Calculated properties

With PET-MAD-S 1.6 (machine-learned potential), we obtain for Al2Cu2Ag (P4/mbm) an average volume per atom of 14.2 Å³ per atom.
Calculations on Pd on the Co site (PdCo) in full-Heusler GaCo2Fe (substituted fraction x = 1/16) with r²SCAN+rVV10 yield an energy of substitution of -0.26 eV.
Calculations on an atomically thin sheet of ordered AgBr0.5I0.5 (P63mc) (3-layer) with r²SCAN+D3(BJ) (remark: doubtful) yield a conduction band minimum below the vacuum level of 5.00 eV.
Calculations on Mo3N2(10-11) surface (R-3c) (6.2 Å slab) with PBEsol yield a γ_surf of 2.32 J m-2.
Calculations on VTiS2 (P-31m) with PBEsol yield a DOS near E_F (about ±0.4 eV) of 0.699 states/eV per atom.
With r2SCAN, we obtain for GaNaAs(001) surface (C2/m) (21.3 Å slab) a conduction band minimum below the vacuum level of 2.31 eV.
With r²SCAN+rVV10, we obtain for CrZnLa2O6(11-20) surface (R-3) (11.1 Å slab) (remark: doubtful: it includes the strain energy of another functional's geometry) a γ_surf of 1.22 J m-2.
With r²SCAN+SOC, we obtain for In2Sc2S (R-3m) a DOS near E_F (about ±0.2 eV) of 0.604 states/eV per atom.
With HSE06, we obtain for Cl on the C site (ClC) in cubic TiC (substituted fraction x = 1/27) (remark: doubtful) an energy of substitution of 0.79 eV.
With HSE06, we obtain for InCu3Au(100) surface (Imma) (8.2 Å slab) (remark: doubtful: it includes the strain energy of another functional's geometry) a γ_surf of 1.11 J m-2.
Calculations on Ge2Si (P2/m) with r2SCAN yield an enthalpy of formation of 0.01 eV atom⁻¹.
With HSE12s, we obtain for ZnTe (P6422) a calculated max. energy gap near E_F of 1.459 eV and a calculated E_LUMO − E_HOMO of 1.459 eV. Measurements on ZnTe (F-43m) find a band gap of 2.39 eV (2 K).